When Y3Sb5O12 (P4mm) is calculated with r2SCAN, the enthalpy of formation is -2.3 eV atom⁻¹.
When Y3Pt4Al7 (C2/m) is calculated with r2SCAN, the enthalpy of formation is -1.1 eV atom⁻¹.
When cubic LiScNiGe (#216) is calculated with r2SCAN+rVV10, the enthalpy of formation is -0.7 eV atom⁻¹.
When wulfenite (PbMoO4) (#88) is calculated with r2SCAN+rVV10, the enthalpy of formation is -2.0 eV atom⁻¹. In experiments on it, the formation enthalpy is -1051.9 kJ/mol (wulfenite, 298.15 K).
We ran r2SCAN on tetragonal HfTiGa4 (#119) and found that its enthalpy of formation is -0.5 eV atom⁻¹.
When trigonal MgZnS2 (#156) is calculated with r2SCAN, the enthalpy of formation is -1.2 eV atom⁻¹.
When triclinic Mn40Fe15B (#1) is calculated with r2SCAN, the enthalpy of formation is 0.1 eV atom⁻¹.
We ran r2SCAN on tetragonal ZrCrSi (#129) and found that its enthalpy of formation is -0.7 eV atom⁻¹.
We ran r2SCAN+rVV10 on trigonal InGaS3 (#158) and found that its enthalpy of formation is -0.8 eV atom⁻¹.
We ran r2SCAN on rhombohedral FeSc15O24 (#148) and found that its enthalpy of formation is -3.7 eV atom⁻¹.
We ran r2SCAN+rVV10 on MgSb2O6 (P42/mnm) and found that its enthalpy of formation is -2.0 eV atom⁻¹. When it is measured, the formation enthalpy is -1743 kJ/mol (bystromite (tetragonal), powder, 298.15 K, high-temperature oxide melt solution calorimetry).
We ran r2SCAN+rVV10 on orthorhombic LiMgVO4 (#63) and found that its enthalpy of formation is -2.8 eV atom⁻¹.
We ran r2SCAN on orthorhombic InPO4 (#62) and found that its enthalpy of formation is -2.2 eV atom⁻¹.
We ran r2SCANh on tetragonal TlAg16Al7B8Se32 (#81) and found that its enthalpy of formation is -0.4 eV atom⁻¹.
We ran revTPSS on trigonal HfAu8 (#162) and found that its enthalpy of formation is -0.2 eV atom⁻¹.
When monoclinic IrPt3Ge4 (#11) is calculated with r2SCAN, the enthalpy of formation is -0.5 eV atom⁻¹.
We ran r2SCAN+rVV10 on CsSnI3 (P4/mbm) and found that its enthalpy of formation is -1.1 eV atom⁻¹.
We ran r2SCAN on tetragonal Y3ZnPO3F2 (#129) and found that its enthalpy of formation is -3.3 eV atom⁻¹.
We ran r2SCAN on VRhIr2Pt2 (C2/m) and found that its enthalpy of formation is -0.4 eV atom⁻¹.
When tetragonal SnGe2S5 (#92) is calculated with PBEsol, the enthalpy of formation is -0.3 eV atom⁻¹.
When triclinic K7Ga9S16 (#1) is calculated with r2SCAN+rVV10, the enthalpy of formation is -1.2 eV atom⁻¹.
When tetragonal NaGaTe2 (#140) is calculated with r2SCAN, the enthalpy of formation is -0.7 eV atom⁻¹.
When monoclinic MgV2O6 (#12) is calculated with HSE06, the enthalpy of formation is -2.5 eV atom⁻¹. As measured, MgV2O6 (C2/m) has a formation enthalpy of -2200 kJ/mol (298 K, Kubaschewski's thermochemical tables).
We ran r2SCAN on Rb3Ba10Cu2Nb15O50 (P2/m) and found that its enthalpy of formation is -3.0 eV atom⁻¹.
When tetragonal Zr11Ge5O32 (#81) is calculated with PBEsol, the enthalpy of formation is -3.0 eV atom⁻¹.
We ran r2SCAN on tetragonal Li4Ag5CuCd4In8Ga2S24 (#81) and found that its enthalpy of formation is -0.8 eV atom⁻¹.
When LiCu4Mg10In5Te20 (I-4) is calculated with r2SCAN+rVV10, the enthalpy of formation is -0.7 eV atom⁻¹.
When orthorhombic CsTa3MoSi8N16 (#25) is calculated with r2SCAN, the enthalpy of formation is -1.2 eV atom⁻¹.
When Mg3ZnO4 (C2/m) is calculated with HSE06, the enthalpy of formation is -2.4 eV atom⁻¹.
We ran r2SCAN+D4 on orthorhombic GeSe and found that its enthalpy of formation is -0.2 eV atom⁻¹. In experiments on it, the formation enthalpy is -50.3 kJ/mol (298.15 K).
When NbSi2 (Fddd) is calculated with r2SCAN, the enthalpy of formation is -0.5 eV atom⁻¹. In the lab, NbSi2 (P6222) shows a formation enthalpy of -138 kJ/mol (298 K).
We ran r2SCAN on Tb2Ge2O7 (C2/m) and found that its enthalpy of formation is -2.8 eV atom⁻¹.